DFT results

PBE+D3(BJ) predicts that ReSSe (P-6m2) (using the WSSe cell parameters) has a D(E) averaged from about 0.2 eV below to about 0.2 eV above E_F of 0.852 states/eV per atom, a DOS spin polarization near E_F of 12.59 % and a largest atomic spin magnetic moment of 0.322 μ_B. r²SCAN+D4 gives cubic indium(III) nitride a total energy per atom referenced to the wurtzite (B4) structure of 13.67 meV per atom. DFT-r2SCAN predicts that NbTi3MoN5 (I4mm) has a density of 6.736 g/cm³, a mean nearest-neighbor separation of 2.116 Å, a unit-cell parameter a of 3.033 Å, a lattice parameter c of 21.57 Å and a Mo-site bond length averaged over the 6 nearest neighbours of 2.161 Å. DFT (LDA) predicts that a 2D form of GaInSe2 (uniaxial ε = +2% along the shortest lattice translation) (remark: without LO-TO splitting) has a top zone-centre optical mode of 274 1/cm. AM05 predicts that tetragonal hafnium dioxide has a volume of 10.9 Å³ per atom. When HfO2 (P21/c) is measured, the volume is 11.53 Å³/atom (diffraction). revPBE predicts that NbCr2TiO8 (Cmmm) (external pressure of 4 GPa) has a D(E) averaged from about 0.4 eV below to about 0.4 eV above E_F of 0.232 states/eV per atom, a DOS spin polarization near E_F of 99.41 % and a largest atomic spin magnetic moment of 2.347 μ_B. DFT-r2SCAN gives Cu5Mo2Ti3 (P3m1) (external pressure of 10 GPa) a unit-cell parameter a of 2.646 Å, a lattice parameter c of 22.01 Å, a density of 8.127 g/cm³ and a mean nearest-neighbor separation of 2.577 Å. GLLB-SC predicts that PbCl2-type tin(II) chloride (+4.5% equibiaxial strain in (100), other strain components zero) has a calculated energy band gap of 4.93 eV. Measurements on unstrained SnCl2 (Pnma) find a band gap of 3.9 eV. PBEsol+D3 predicts that carbon dioxide (C2/c) has a calculated energy band gap of 6.71 eV. DFT (LDA) predicts that In3GaAl2P6 (P3m1) has a stiffness matrix element C13 of 43.51 GPa, a stiffness matrix element C33 of 156.0 GPa, a stiffness matrix element C44 of 35.56 GPa, a Poisson's ratio (Voigt–Reuss–Hill average) of 0.279, an empirical Vickers hardness estimate of 6.150 GPa and an isotropic aggregate V_P of 5.731 km/s. vdW-DF2 gives SnMgO2 (P4mm) an electron effective mass m* of 0.36 m₀. DFT-r2SCAN gives ZnAgMg2 (Fm-3m) a stiffness matrix element C44 of 57.17 GPa and a Poisson's ratio (Voigt–Reuss–Hill average) of 0.302. DFT (LDA) gives rock salt titanium mononitride (+2% equibiaxial strain in (001), other strain components zero) a D(E) averaged from about 0.2 eV below to about 0.2 eV above E_F of 0.420 states/eV per atom, a Fermi velocity averaged over the Fermi surface of 7.050 10⁵ m/s, a strain energy E_s of 17.12 meV per atom and a half-trace of the in-plane stress tensor (compression negative) of 14.74 GPa. PBE0 gives K3RbSeTe4 (Ima2) a calculated energy band gap of 1.84 eV. PBE+D3(BJ) gives CdPTe3 (C2/m) (under uniaxial strain of -2.25% in the [100] direction) (remark: doubtful: the gap is so narrow that the bands may be inverted) a directional harmonic mean hole mass ⟨1/m_h*⟩⁻¹ of 0.425 m₀. PET-OMat-S (machine-learned potential) gives cubic ruthenium ditelluride a volume of 22.4 Å³ per atom. Experimentally, it has a volume of 21.75 Å³/atom (diffraction).